Calculated properties

CeNiAl3Si in Cm, monoclinic was studied in PBEsol, where its formation energy equals -0.54 eV per atom.
Within LAK, Ti2RhPtGa2 in P-6m2, hexagonal (remark: doubtful: it includes the strain energy of another functional's geometry) is found to have a formation energy of -0.78 eV per atom.
Within SevenNet-0+D3(BJ) (machine-learned potential), BaGd2PdO5 in P4/mbm, tetragonal is found to have a formation energy of -2.76 eV per atom.
Sc2Pd2Ge3 in Cmcm, orthorhombic was studied in r2SCAN+SOC (remark: doubtful: it includes the strain energy of another functional's geometry), where its formation energy equals -0.78 eV per atom.
Within MS0, YMoO4 in I41/amd, tetragonal (remark: doubtful: it includes the strain energy of another functional's geometry) is found to have a formation energy of -2.76 eV per atom.
LaIn3Bi2 in C2/c was studied in r2SCAN+SOC (remark: doubtful: it includes the strain energy of another functional's geometry), where its formation energy equals -0.36 eV per atom.
Zr2Al3 in P4/m, tetragonal was studied in PBEsol, where its formation energy equals -0.50 eV per atom. In the lab, Zr2Al3 (Fdd2) shows a formation enthalpy of -270 kJ/mol, or -0.57 eV/atom (Knudsen effusion).
Na2AgPO4 in I-42m, tetragonal was studied in SevenNet-0 (machine-learned potential), where its formation energy equals -1.85 eV per atom.